1. cubic SrTiO3 [Pm-3m]: SevenNet-l3i5 (machine-learned potential) (remark: without LO-TO splitting) ω_max(Γ) 505 cm^-1; vs lab value: highest zone-centre phonon = 546.1 cm⁻¹ (cubic perovskite, single crystal, 300 K, FTIR reflectivity)
2. CuSr2S3 [P-6]: PET-OMat-S (machine-learned potential) average volume per atom 31 Å3/atom
3. arsenic triiodide [P63]: LDA calculated direct band gap 1.439 eV
4. SbAl2PAs2 [Cm]: PET-OMat-S (machine-learned potential) (remark: without LO-TO splitting) ω_max(Γ) 441 cm^-1
5. ordered Zr0.5Ti0.5O2 [P2/c], (010) plane strained biaxially by +2%: MACE-MPA-0 (machine-learned potential) average volume per atom 14 Å3/atom
6. K2As4S7 [C2/c]: r2SCAN average volume per atom 26 Å3/atom
7. CdPb2Se3 [Immm]: PET-OMat-S (machine-learned potential) lowest optical phonon frequency at Γ (imaginary shown as negative) -41.13 cm^-1
8. vanadium disulfide [Pa-3]: PBEsol net magnetic moment μ 0.5 μ_B/atom